## Rb2SbSeCl5 (space group I4mm), +2.25% shear strain between [110] and [001]
HSE06 hybrid DFT results
theoretical direct gap E_g,dir: 1.182 eV
strain-induced change in total energy: 0.319 meV per atom
shear stress σ_s: 0.138 GPa

## Mg₃As₂O₈ (space group Cmce, no. 64)
WC results
theoretical direct gap E_g,dir: 3.058 eV

## rock-salt CaO (space group Fm-3m), -1.2% biaxial strain in the (110) plane
rVV10 results
theoretical direct gap E_g,dir: 3.909 eV
measured: unstrained CaO (Fm-3m): smallest direct gap 7.08 eV (assigned to Γ though others put the least direct gap at X, at an unstated temperature)

## C6H10Cl4N4Pd (space group P-1)
HSE06+D3(BJ) results
theoretical direct gap E_g,dir: 3.558 eV

## C₇H₇NO₂Te₄ (space group P2₁/c, no. 14)
HSE06+D3 results
theoretical direct gap E_g,dir: 1.538 eV
direction-averaged hole mass m_h (harmonic mean): 1.267 m0

## Pb6S2SeTe3 (space group Pmmm), +1.5% biaxial strain in the (001) plane
HSE06 hybrid DFT results
theoretical direct gap E_g,dir: 0.433 eV
strain-induced change in total energy: 3.905 meV per atom
avg. in-plane stress (+ = tension): 1.301 GPa

## C3H5N9 (space group P-1), +2% biaxial strain in the (001) plane
HISS results
theoretical direct gap E_g,dir: 5.379 eV
direction-averaged hole mass m_h (harmonic mean): 5.263 m0

## M-YNbO₄
HISS results
theoretical direct gap E_g,dir: 6.292 eV
direction-averaged hole mass m_h (harmonic mean): 1.657 m0
measured: band gap 4.56 eV (monoclinic fergusonite, powder, 300 K, diffuse reflectance)